Simulation summary

Compound & Space group & System & Functional & Remark & Result & lab value \\
\hline
Pt₂Ni & I4/mmm & - & BEEF-vdW & - & density of states N(E) averaged over approximately EF ± 0.2 eV 1.296 states/eV per atom; avg. Fermi velocity vF 3.704 10⁵ m/s; spin polarization P close to the Fermi level -53.67 %; largest single-site spin moment (m_max) 0.877 μ_B & - \\
Al₂Ag₃Cu₃ & P-62m & - & DFT (LDA) & - & density of states N(E) averaged over approximately EF ± 0.2 eV 0.229 states/eV per atom & - \\
CuAgZr & P-6m2 & - & DFT (r2SCAN) & - & product of resistivity and electron mean free path in the ab plane 12.11 10⁻¹⁶ Ω m²; ρ0 × λ (∥ c) 8.723 10⁻¹⁶ Ω m² & - \\
CuAg₂Co₃ & C2/m & with the lattice vectors of Co₃Ag₂Al & PET-OMat-S (machine-learned potential) & without LO-TO splitting & highest Γ-point phonon frequency 230 cm⁻¹ & - \\
monoclinic As₂Se₃ & P2₁/c & - & DFT (LDA) & doubtful: it relaxed to a cell whose proportions differ from the given one's by over 8% & mean atomic volume 23 Å3/atom & volume = 25.62 Å³/atom (diffraction) \\
NaLaTiO4 & P4/nmm & - & DFT-PBEsol & - & mean atomic volume 13 Å3/atom & - \\
Ru₃Ir₅ & P4/mmm & - & SevenNet-l3i5 (machine-learned potential) & - & formation energy 0.0 eV atom⁻¹ & - \\
Cd₂Cs₂SPo₂ & C2/m & +3% [001] uniaxial strain, lateral dimensions fixed & hybrid DFT (HSE06) & without LO-TO splitting & highest Γ-point phonon frequency 300 cm⁻¹ & - \\
MgLiAgTiSe4 & I-4 & - & DFT (r2SCAN) & - & mean atomic volume 25 Å3/atom & - \\
AlCuTi & P4/nmm & - & MACE-MPA-0 (machine-learned potential) & - & compression modulus 130 GPa & - \\
BaMn2NAs & I4mm & - & hybrid DFT (HSE06) & - & density of states N(E) averaged over approximately EF ± 0.2 eV 0.207 states/eV per atom; spin polarization P close to the Fermi level 17.03 % & - \\
Sr3AsCl3 & Pm-3m & - & N12 & - & lowest zone-centre optic mode frequency (negative when imaginary) 62.86 cm⁻¹; average high-frequency dielectric constant 4.273; long-wavelength index of refraction (isotropic average) 2.067; birefringence (ne − no) 0.000 & - \\
LaZrN2 & R-3m & - & MACE-MPA-0 (machine-learned potential) & - & mean atomic volume 15 Å3/atom & - \\
VPbAsO₆ & P312 & - & PET-OMat-S (machine-learned potential) & - & Voigt–Reuss–Hill shear modulus 48.49 GPa; E_VRH 126.4 GPa; c11 230.5 GPa; c12 109.5 GPa; c13 57.29 GPa; c33 123.5 GPa & - \\
Ta3W6NbMo2 & Immm & - & DFT (r2SCAN) & - & density of states N(E) averaged over approximately EF ± 0.4 eV 0.474 states/eV per atom; maximum zone-centre phonon frequency ω_max of the modelled cell 260.4 cm⁻¹; ΔE_mix vs. Immm TaW₂Mo and Immm TaW₂Nb -5.725 meV/atom & - \\
In₂Ni₃Sb & P6/mmm & - & MACE-MPA-0 (machine-learned potential) & - & Voigt–Reuss–Hill shear modulus 43.83 GPa; E_VRH 115.0 GPa; c11 163.6 GPa; c12 80.20 GPa; c13 60.72 GPa; c33 189.8 GPa & - \\